crystal	space group	system	method	remark	E_f [eV per atom]	experiment
molybdic oxide-II	P2₁/m	-	DFT (LDA)	doubtful: it includes the strain energy of another functional's geometry	-2.25	MoO3 (molybdite, Pnma): formation enthalpy = -745.2 kJ/mol (298.15 K)
NaLi3H4	Pm-3m	-	PBEsol+D3(BJ)	-	-0.39	-
V₂CO₂	I4̄m2	two-dimensional crystal, 1-layer	PBE+D3(BJ)	-	-1.17	-
ordered Sn₀.₅Ge₀.₅S₂	P3m1	-	r²SCAN+D3(BJ)	-	-0.43	-
Pd₂In₃	P3̄m1	-	SevenNet-l3i5 (machine-learned potential)	-	-0.48	formation enthalpy = -285 kJ/mol (at 300 K, by direct drop calorimetry)
NbMoWS₆	P1	-	MACE-MPA-0 (machine-learned potential)	doubtful: it includes the strain energy of another functional's geometry	-0.87	-
BeHgZnTe3	Cm	-	LAK	doubtful: it includes the strain energy of another functional's geometry	-0.30	-
ordered Ga₀.₇₅Al₀.₂₅N	Pm	-	DFT-PBEsol	-	-0.83	-